{"compound": "monoclinic Mg₂HgC₃N₆", "space_group": "C2/m", "method": "PBEsol", "shear modulus (Hill average) [GPa]": 25.81, "Young's modulus (Hill average) [GPa]": 71.11, "Poisson's ratio (Hill average)": 0.378, "longitudinal speed of sound in a polycrystal [km/s]": 5.502, "transverse speed of sound in a polycrystal [km/s]": 2.440}
{"compound": "tetragonal CClP", "space_group": "I4mm", "method": "DD-RSH-CAM", "theoretical band gap [eV]": 6.57}
{"compound": "U2OsC2", "space_group": "I4/mmm", "system": "+2.4% biaxial strain in the (001) plane", "method": "PBEsol", "lowest optical phonon at the zone centre (negative if imaginary) [cm⁻¹]": 87.60}
{"compound": "PdHg6", "space_group": "R-3m", "method": "PET-OMat-S (machine-learned potential)", "lowest optical phonon at the zone centre (negative if imaginary) [cm⁻¹]": 10.15}
{"compound": "rhombohedral ZnInPSe", "space_group": "R3m", "method": "CAM-B3LYP", "volume [Å³ per atom]": 24.6}
{"compound": "cubic PtTaF₆", "space_group": "Fm3̄m", "method": "r2SCAN+rVV10", "density of states within about 0.2 eV of the Fermi level [states/eV per atom]": 1.002}
{"compound": "cubic manganese monosilicide (MnSi)", "space_group": "Pm3̄m", "method": "LDA", "bulk modulus [GPa]": 252, "lab value": "MnSi (P213): bulk modulus = 167 GPa (X-ray diffraction in a diamond anvil cell)"}
{"compound": "Ti2Ru2CoCuAl2", "space_group": "P-4m2", "system": "P-4m2 order with 67% unlike pairs", "method": "SOGGA", "theoretical band gap [eV]": 0.00}
{"compound": "cubic Ti₄Co₃IrBi₄", "space_group": "P4̄3m", "method": "r²SCAN", "theoretical band gap [eV]": 0.74}
{"compound": "scheelite-type calcium molybdate", "system": "-1% biaxial strain in the (001) plane", "method": "PBEsol", "volume [Å³ per atom]": 12.6, "lab value": "unstrained CaMoO4 (I41/a): volume = 12.99 Å³/atom (298 K, diffraction)"}
{"compound": "MnCoSi", "space_group": "I4mm", "method": "WC", "net moment [μB per atom]": 0.74}
{"compound": "orthorhombic aluminium niobate (AlNbO₄)", "space_group": "Cmcm", "method": "WC", "theoretical smallest direct gap [eV]": 3.599}
{"compound": "trigonal ZrMoSe₂Te₂", "space_group": "P3̄m1", "method": "OFR2", "density of states within about 0.4 eV of the Fermi level [states/eV per atom]": 0.558}
{"compound": "tetragonal VCrPt₆", "space_group": "P4/mmm", "system": "+1.5% biaxial strain in the (001) plane", "method": "BEEF-vdW", "density of states within about 0.2 eV of the Fermi level [states/eV per atom]": 1.059, "spin polarisation near the Fermi level [%]": 50.55, "largest spin moment on one atom [μB]": 3.231, "mean in-plane stress, positive in tension [GPa]": 3.749}
{"compound": "TiNbNi2Zn2", "space_group": "P-3m1", "method": "PBEsol", "energy of formation [eV per atom]": -0.30}
{"compound": "monoclinic NiAgAl₃", "space_group": "Cm", "method": "PBEsol", "mean distance from the Al site to its 12 nearest neighbours [Å]": 2.806}
{"compound": "tetragonal BaPt₂P", "space_group": "I4₁/amd", "method": "LDA", "density of states within about 0.2 eV of the Fermi level [states/eV per atom]": 0.363}
{"compound": "tetragonal Cd₆InSb", "space_group": "I4/mmm", "system": "on the lattice of Au6InSb", "method": "HISS", "remark": "doubtful", "density of states within about 0.2 eV of the Fermi level [states/eV per atom]": 0.279}
{"compound": "monoclinic C₆H₆IP", "space_group": "P2₁/m", "system": "at 2 GPa", "method": "HLE16", "hole mass (harmonic mean over directions) [m_e]": 2.636}
{"compound": "rhombohedral ordered In₀.₈Al₀.₂P₀.₈As₀.₂", "space_group": "R3m", "system": "+1% biaxial strain in the (11-20) plane", "method": "r²SCAN", "volume [Å³ per atom]": 25.5}
{"compound": "monoclinic Rb₂AgTlF₆", "space_group": "C2/m", "system": "-1% uniaxial strain along [100]", "method": "HSE06", "volume [Å³ per atom]": 18.7}
{"compound": "monoclinic Ni₄Pd₃In₃", "space_group": "P2/m", "system": "on the lattice of Ni4Cu3In3", "method": "HISS", "theoretical band gap [eV]": 0.00}
{"compound": "trigonal Sn₃Ge₂Si₇", "space_group": "P3m1", "method": "PET-OMat-S (machine-learned potential)", "remark": "without LO-TO splitting", "top optical phonon [cm⁻¹]": 454}
{"compound": "TaCu5", "space_group": "P-62m", "method": "HSE06", "remark": "doubtful: it includes the strain energy of another functional's geometry", "energy relative to the P4/mmm structure [meV/atom]": 49.30}
{"compound": "Hf3Nb3Pt2", "space_group": "Pmm2", "system": "on the lattice of Ta3Nb3Pt2", "method": "AM05", "theoretical band gap [eV]": 0.00}
{"compound": "monoclinic calcium orthovanadate (Ca₃V₂O₈)", "space_group": "C2/m", "method": "HLE16", "remark": "doubtful", "mean electron mass [electron masses]": 3.29}
{"compound": "beta-krypton difluoride", "system": "at 4 GPa", "method": "rVV10", "remark": "without LO-TO splitting", "top optical phonon [cm⁻¹]": 513}
{"compound": "SiSe2", "space_group": "P-3m1", "method": "HSE06+D3", "volume [Å³ per atom]": 21.6, "lab value": "SiSe2 (Ibam): volume = 28.25 Å³/atom (diffraction)"}
{"compound": "tetragonal CaIn₂Sb", "space_group": "P4/mmm", "system": "at 1.5 GPa", "method": "HISS", "volume [Å³ per atom]": 26.2}
{"compound": "Al6S2OSe6", "space_group": "Imm2", "method": "evGW@r2SCAN", "theoretical smallest direct gap [eV]": 4.956}
{"compound": "monoclinic Pd₃RuTe₆", "space_group": "Cm", "method": "r²SCAN", "remark": "doubtful: it includes the strain energy of another functional's geometry", "energy of formation [eV per atom]": -0.19}
{"compound": "triclinic MnAu₂Ag₆", "space_group": "P1̄", "method": "LDA", "density of states within about 0.2 eV of the Fermi level [states/eV per atom]": 0.370, "spin polarisation near the Fermi level [%]": -22.80, "largest spin moment on one atom [μB]": 3.823}